Computed values

## monoclinic Sc3HfTi4N8 [C2/m, No. 12]
PBEsol results
mean density of states in a window of roughly ±0.4 eV centred on E_F: 0.341 states/eV per atom
energy relative to the composition-weighted average of Sc3Hf5N8 and Sc3Ti5N8 in their R-3m forms: 16.51 meV per atom

## hexagonal Hf6CuAs2 [P-62m, No. 189]
PET-OMat-S (machine-learned potential) results
lowest ω_opt(Γ) (< 0 if imaginary): 90.11 cm^-1

## tetragonal CaMgGa2Al [I-4m2, No. 119], (100) facet, 8.5-Å-thick slab
MS0 results
remark: doubtful
mean density of states in a window of roughly ±0.2 eV centred on E_F: 0.371 states/eV per atom

## hexagonal Mg3BN3 [P6_3/m, No. 176], (0001) facet, 11.2-Å-thick slab
HSE06 results
computed bandgap: 3.1 eV

## orthorhombic Ca2Nb2SnGe [Cmcm, No. 63]
r2SCAN results
Sn–neighbour distance averaged over the 9 closest atoms: 3.018 Å

## orthorhombic CdHg4SeTe4 [Imm2, No. 44], (010) facet, 4.6-Å-thick slab
r2SCAN results
surface energy: 0.1 J m⁻²

## monoclinic RbKSe5 [Cm, No. 8], neutral Se vacancy (VSe) (5-fold site), 28 atoms per supercell
r2SCAN results
mean outward relaxation of the nearest neighbours around the defect: -0.059 Å
maximum host-atom displacement: 0.461 Å

## rock-salt SrPo, (001) facet, 6.8-Å-thick slab
HISS+SOC results
valence band maximum below the vacuum level: 4.4 eV

## Mo2As3 [P21/m], (100) surface, 12.0 Å film
LDA results
mean density of states in a window of roughly ±0.2 eV centred on E_F: 0.416 states/eV per atom

## trigonal AuCuIn2Sn4 [P3m1, No. 156], neutral In antisite on the Sn site (InSn) (next to 3 Cu), 32 atoms per supercell
SG4 results
mean density of states in a window of roughly ±0.4 eV centred on E_F: 0.454 states/eV per atom

## trigonal Hf6N2O [P-31m, No. 162], P on the N site (PN), 1 out of 6
r²SCAN+D3(BJ)-ATM+SOC results
mean density of states in a window of roughly ±0.4 eV centred on E_F: 0.572 states/eV per atom

## Ir2Ni5Pt7Ag2 [I-42m]
PBEsol+DMFT results
computed bandgap: 0.0 eV

## γ-InSe [R3m], V substituting for Se (site 1 of 2), 1 in 14
r²SCAN+D3(BJ)-ATM results
net spin magnetisation per cell: 5 μ_B
highest spin magnetic moment among all atomic sites: 3.247 μ_B

## tetragonal Mg2VNi9 [P4/mmm, No. 123], Ti on the vanadium site (Ti_V), 1 out of 4
GAM results
remark: doubtful: the average over energy may be far from the value at the Fermi level itself, and can even change the other way
mean density of states in a window of roughly ±0.4 eV centred on E_F: 1.288 states/eV per atom

## melilite-type Sr2CuSi2O7, N on the O site (NO) (site 1 of 3), N doping level: 3.57%
TASK results
remark: doubtful
computed largest energy gap near the Fermi level: 4.186 eV

## Ta2AlC MAX phase, Ag on the Ta site (AgTa), 1 out of 16
r2SCAN results
lattice parameter a: 3.078 Å
lattice parameter c: 14.03 Å
mean distance between the dopant and its 3 nearest neighbours: 2.555 Å
volume change per atom: 0.727 %

## P2S5 [C2/c], Cl substituting for S (site 2 of 3), 1 in 40
LDA results
remark: doubtful
computed largest energy gap near the Fermi level: 0.715 eV

## trigonal Ir2In3 [P-3m1, No. 164], (0001) facet, 5.5-Å-thick slab
r2SCAN results
average distance from each atom to its closest neighbor: 2.756 Å
z_max − z_min of the slab's atomic positions: 3.824 Å
min. internuclear distance: 2.743 Å

## Pb2GeBr6 [P-31m], sheet, 2 layers
r²SCAN+rVV10 results
valence band maximum below the vacuum level: 6.7 eV

## Pt5PdCu6 [P2/m], (001) surface, 13.0 Å film
PBEsol results
mean density of states in a window of roughly ±0.2 eV centred on E_F: 0.971 states/eV per atom

## PbSe2 [I4/mcm]
r2SCAN results
lattice parameter a: 6.476 Å
lattice parameter c: 7.808 Å
lab value: a = 6.427, c = 7.703 Å (powder X-ray diffraction)

## FeCo4Al3 [P4/mmm], (110) surface, 4.0 Å film
HSE06 results
net magnetization: 1.3 μB/atom

## HfZrCN [I-4m2], P substituting for C, 1 in 8
HSE06 results
substitutional energy: 1.4 eV

## orthorhombic PtAu4Ag [Cmmm, No. 65], neutral Au antisite on the Ag site (AuAg), 36 atoms per supercell
r2SCAN results
mean density of states in a window of roughly ±0.4 eV centred on E_F: 0.280 states/eV per atom

## monoclinic Na2Li2MgZnTe4 [Cm, No. 8]
PBEsol results
compression modulus: 26 GPa

## cubic LiTiIrSi [F-43m, No. 216], Mg on the Li site (MgLi), 1 out of 16
optB86b-vdW results
remark: doubtful
net spin magnetisation per cell: 0.328 μ_B
highest spin magnetic moment among all atomic sites: 0.022 μ_B

## tetragonal BaSc2As2 [I4/mmm, No. 139]
PET-OMat-S (machine-learned potential) results
lowest ω_opt(Γ) (< 0 if imaginary): 64.99 cm^-1

## orthorhombic RbKS [Pnma, No. 62], (110) facet, 10.6-Å-thick slab
HSE06 results
computed bandgap: 2.4 eV

## orthorhombic BaAl2O4 [Ama2, No. 40]
SevenNet-l3i5 (machine-learned potential) results
compression modulus: 84 GPa

## monoclinic Y2Cu2O5 [C2/m, No. 12]
SevenNet-0 (machine-learned potential) results
E_form: -2.2 eV/atom
lab value: Y2Cu2O5 (Pna21): formation enthalpy = -2210 kJ/mol (powder, 298.15 K)

## tetragonal CaPt3Si [I4mm, No. 107], (100) facet, 8.0-Å-thick slab
N12 results
WF: 3.8 eV

## trigonal FeCo5Pd2 [P3m1, No. 156]
PBEsol results
net magnetization: 1.4 μB/atom